At the DFT-r2SCAN level, Ge3O8Si [C2/m] (+2% uniaxial strain along [001], other dimensions held) shows a hole eff. mass (directional harmonic avg.) of 1.340 mₑ, a strain energy of 3.562 meV per atom and a σ_uniaxial (tensile > 0) of 6.983 GPa.
At the DFT-PBE level, Al3Pt2 [P-3m1] (at 4 GPa) shows a ρ_0 × λ (∥ c) of 27.47 10⁻¹⁶ Ω m².
According to SCAN, cubic lead titanate [Pm-3m] (started as Pmmm) has an E − E(P4mm) of 28.48 meV per atom.
At the WC level, Co2Cu4PdPt [P4mm] (at 15 GPa) shows a net magnetic moment μ of 0.46 μ_B/atom.
At the DFT-PBE level, CuAl2-type CrSb2 [I4/mcm] (spins alternating (100) planes) shows a near-Fermi-level density of states (DOS, window half-width ≈ 0.4 eV) of 0.816 states/eV per atom, a maximum local spin moment of 1.850 μ_B and a ΔE vs. ferromagnetic start of 88.89 meV per Cr atom. When CrSb2 (orthorhombic marcasite, Pnnm) is measured, the ordered moment is 1.9 μB (for Cr, neutron diffraction).
According to DFT-PBE, C5Nb3W3 [Cm] (+1.6% biaxial strain in the (001) plane) has a V/N of 11.9 Å³/atom.
According to PET-OMat-S+D3(BJ) (machine-learned potential), niobium phosphide [I41md] (+2% uniaxial strain along [001]) has a V/N of 15.8 Å³/atom.
At the SCAN level, Ga4AlIn3P8 [R3m] shows a calculated electronic band gap of 1.48 eV.
At the GFN1-xTB (tight binding) level, WMoSe4 [Pmma] (+0.5% biaxial strain in the (001) plane) shows a strain energy of 0.369 meV per atom and a mean biaxial stress (tension positive) of 0.600 GPa.
According to DFT-PBE, GeTe4V2 [I-4m2] has a near-Fermi-level density of states (DOS, window half-width ≈ 0.2 eV) of 0.582 states/eV per atom, a DOS spin polarization near E_F of 93.13 % and a maximum local spin moment of 2.624 μ_B.
At the PBE0@PBE level, thortveitite-type Mg2As2O7 [C2/m] (+2% biaxial strain in the (001) plane) shows a calculated minimum direct band gap of 5.588 eV.
At the revPBE level, MoO6W [Amm2] (-2% biaxial strain in the (001) plane) shows a V/N of 14.6 Å³/atom.
According to DFT-PBE, Ag2S [Pn-3m] has a Poisson's ratio (Voigt–Reuss–Hill average) of 0.488.
At the DFT-r2SCAN level, CdHgSe2 [P3m1] (-0.5% biaxial strain in the (0001) plane) shows a lattice parameter a of 4.341 Å, a c of 7.148 Å, a volumetric mass density of 6.704 g cm⁻³, a mean NN distance of 2.662 Å, a shortest bond length from Se to its first coordination sphere of 2.654 Å and a distance from selenium to the furthest atom in its first coordination sphere of 2.680 Å.
According to r²SCAN+rVV10, BrN2PTa2 [Pc] (remark: doubtful: it includes the strain energy of another functional's geometry) has a formation energy of -0.81 eV/atom.
According to DFT-PBEsol, GaInN2 [P3m1] (+0.75% uniaxial strain along [1-100]) has a V/N of 13.4 Å³/atom.
At the PET-MAD-S 1.6 (machine-learned potential) level, wurtzite gallium nitride (-2% biaxial strain in the (0001) plane) shows a strain energy of 12.84 meV per atom and a mean biaxial stress (tension positive) of -9.255 GPa.
At the r²SCAN+D3(BJ) level, water [P42nm] shows a formation energy of -1.06 eV/atom. As measured, H2O (ice, P63/mmc) has a formation enthalpy of -292.72 kJ/mol, or -1.0113 eV/atom (298 K).
According to PBE+D3, a sheet of H2ZnO2 has a valence band maximum below the vacuum level of 4.09 eV.
According to revTPSS, Mg2O3Zn [P-3m1] (+1% biaxial strain in the (0001) plane) has an average electron effective mass of 0.29 mₑ.
At the DFT (LDA) level, an atomically thin sheet of AsBrW (-1% biaxial strain in its plane) shows a near-Fermi-level density of states (DOS, window half-width ≈ 0.2 eV) of 0.222 states/eV per atom.
According to MACE-MPA-0 (machine-learned potential), CaMg4Sc [F-43m] has a compression modulus of 36 GPa.
According to DFT (LDA), GeSbScTe4 [R3m] (-2% biaxial strain in the (0001) plane) (remark: doubtful) has a near-Fermi-level density of states (DOS, window half-width ≈ 0.2 eV) of 0.098 states/eV per atom.
According to DFT-r2SCAN, an atomically thin sheet of Mo3SSe7W (+1% biaxial strain in its plane) has an average electron effective mass of 0.43 mₑ.
According to CHGNet 0.3.0 (machine-learned potential), NaNbO3 [Pna21] has a V/N of 12.6 Å³/atom. In the lab, NaNbO3 (Pbcm) shows a volume of 11.88 Å³/atom (diffraction).
At the PBE+U level, CdFeNb2O7 [Ima2] shows a V/N of 13.3 Å³/atom.
According to DFT-PBE, HfO6Pb2Sn [P4/mmm] has a formation energy of -1.99 eV/atom.
According to PET-OMat-S (machine-learned potential), HfWO5 [Pmn21] (+1% biaxial strain in the (010) plane) (remark: doubtful) has a V/N of 14.8 Å³/atom.
According to DFT-PBEsol, C2TiZr [P4/mmm] has a basal-plane resistivity scaling figure of merit (ρ_0λ) of 27.52 10⁻¹⁶ Ω m² and a ρ_0 × λ (∥ c) of 24.68 10⁻¹⁶ Ω m².
At the DFT-PBEsol level, B2CoNi3 [Fmm2] shows a net magnetic moment μ of 0.11 μ_B/atom.
At the GFN1-xTB (tight binding) level, CSi5 [I-4m2] shows a softest optical mode frequency at q = 0 (negative if unstable) of 131.2 cm-1.
At the SevenNet-l3i5 (machine-learned potential) level, Ca3F8Zn [Cmmm] shows a softest optical mode frequency at q = 0 (negative if unstable) of 51.50 cm-1.